{"formula": "intermetallic BaMg₂Bi₂", "sg": "I4/mmm", "xc": "DFT-HSE06", "average volume per atom [Å³/atom]": 32.4, "measured": "BaMg2Bi2 (P-3m1): volume 33.63 Å³/atom (diffraction)"}
{"formula": "intermetallic LaAu₂ZnAl", "sg": "I4̄m2", "xc": "PET-OMAD-S (machine-learned potential)", "average volume per atom [Å³/atom]": 20.5}
{"formula": "Ag₄AlGa₃Te₈ (silver aluminum gallium telluride)", "sg": "P1", "xc": "DFT-r2SCAN", "calculated VBM–CBM gap [eV]": 0.92}
{"formula": "intermetallic AuSnBi", "sg": "F4̄3m", "xc": "DFT-HSE06", "remark": "doubtful: it includes the strain energy of another functional's geometry", "heat of formation [eV/atom]": -0.01}